formula & symmetry & case & method & remark & result & experimental value \\
\hline
Sn$_{6}$Cr$_{2}$Mo & C222 & - & SevenNet-l3i5 (machine-learned potential) & - & cell volume per atom 21 A^3/atom & - \\
ordered Ta$_{0.5}$Nb$_{0.5}$N & P321 & - & DFT (PBE) & - & average DOS within approximately ±0.4 eV of the Fermi level 0.130 states/eV per atom & - \\
SiO$_{2}$ & P6$_{2}$22 & - & PBE+D3(BJ) & - & total energy with respect to the P3121 structure 33.20 meV per atom & - \\
RuLaBa$_{2}$O$_{6}$ & R$\bar{3}$ & at 5 GPa & DFT (PBE) & - & net spin moment 0.3 μB/atom & - \\
ordered Sc$_{0.5}$In$_{0.5}$N & C2/m & - & r2SCAN meta-GGA & - & calculated band gap E$_{g}$ 1.9 eV & - \\
Sn$_{2}$Sb$_{2}$Te$_{5}$ & R3m & - & DFT-LDA & - & formation energy -0.2 eV atom⁻¹ & - \\
SiGe & P63/mmc & - & r2SCAN meta-GGA & - & isotropic aggregate V$_{P}$ 5.154 km/s; S-wave velocity of the polycrystalline material 2.640 km/s; Θ$_{D}$ (elastic) 336.8 K & - \\
ordered AgGaSe$_{0.5}$Te$_{1.5}$ & Fmm2 & - & MACE-MPA-0 (machine-learned potential) & without LO-TO splitting & highest phonon wavenumber at q = 0 (without LO–TO splitting) 233 1/cm & - \\
MgO & - & +3% biaxial strain in the (111) plane & rigid-ion Morse (force field) & - & cell volume per atom 10 A^3/atom & unstrained MgO (Fm-3m): volume = 9.35 Å³/atom (300 K, diffraction) \\
TiCrAlC & P-3m1 & - & WC & - & cell volume per atom 12 A^3/atom & - \\
Bi$_{2}$Sn$_{4}$Cu$_{5}$Au & Cm & -0.75% biaxial strain in the (001) plane & r2SCAN meta-GGA & - & cell volume per atom 20 A^3/atom & - \\
Sn$_{2}$NiCo & Pnnm & - & PET-OMat-S (machine-learned potential) & - & cell volume per atom 17 A^3/atom & - \\
Al$_{4}$NP$_{2}$As & R3m & - & DFT (PBE) & - & formation energy -0.5 eV atom⁻¹ & - \\
ordered Au$_{2}$S$_{0.5}$Se$_{0.5}$ & Amm2 & - & DFT (PBE) & doubtful & mean nearest-neighbour distance 2.435 Å; cell length a 7.422 Å; c 8.896 Å & - \\
AgGaOS & P3m1 & at 2.5 GPa & DFT (PBEsol) & - & volumetric strain -2.806 % & - \\
K3Cl2Br & P-6m2 & - & MACE-MPA-0 (machine-learned potential) & without LO-TO splitting & highest phonon wavenumber at q = 0 (without LO–TO splitting) 189 1/cm & - \\